Calculated properties

## K2ZnSn2Se6 [P4/ncc], on the r2SCAN+rVV10 structure
r2SCAN0 results
computed least direct gap: 3.44 eV

## GaAs
DFT (LDA) results
longitudinal speed of sound: 4.98 km/s
transverse speed of sound: 2.90 km/s
Debye temperature: 339 K
measured: longitudinal speed of sound 5.24 km/s, transverse speed of sound 3.35 km/s (single crystal, 300 K, piezoelectrically active shear mode), Debye temperature 350 K

## cubic TiH2
B3LYP results
volume: 7.2 Å³/atom
measured: volume 7.42 Å³/atom (diffraction)

## Re2O7 [P212121]
r2SCANh results
computed band gap: 4.10 eV

## fergusonite LaNbO4
revPBE+D3 results
volume: 14.1 Å³/atom
measured: volume 13.85 Å³/atom (diffraction)

## CsTmCdTe3 [Cmcm]
AM05 results
formation energy: -1.04 eV/atom

## monoclinic WO2 [P21/c]
vdW-DF-cx results
spin moment of W: 0.00 μB

## rock-salt BaO [Fm-3m], on the r2SCAN structure
an optimally tuned hybrid with spin-orbit coupling results
computed band gap: 3.97 eV
measured: band gap 4.2 eV (single crystal)

## FePS3 [C2/m]
revTPSS results
remark: it relaxed far from the starting structure
volume: 24.4 Å³/atom
measured: volume 19.57 Å³/atom (diffraction)

## perovskite ErFeO3
HSE06+D3 results
volume: 10.8 Å³/atom
measured: volume 11.15 Å³/atom (diffraction)

## Fe2B2O5 [P-1]
optB88-vdW results
remark: in its own antiferromagnetic order
net magnetic moment: 0.00 μB/atom

## ThOS [P4/nmm], on the r2SCAN structure
G0W0@PBE results
computed least direct gap: 2.50 eV
measured: band gap 2.22 eV (single crystal, single-crystal optical absorption)

## Nd4InSbS9 [P43212]
HSEsol results
lattice constant a: 10.071 Å
lattice constant c: 27.680 Å
measured: a = 10.072, c = 27.829 Å (293 K, diffraction)

## ulexite (NaCaB5O6(OH)6·5H2O)
optB86b-vdW results
formation energy: -1.70 eV/atom

## Ca2Ge [Pnma], on the r2SCAN structure
LC-ωPBE results
computed band gap: 4.47 eV

## pyrochlore La2Hf2O7
vdW-DF2 results
volume: 15.2 Å³/atom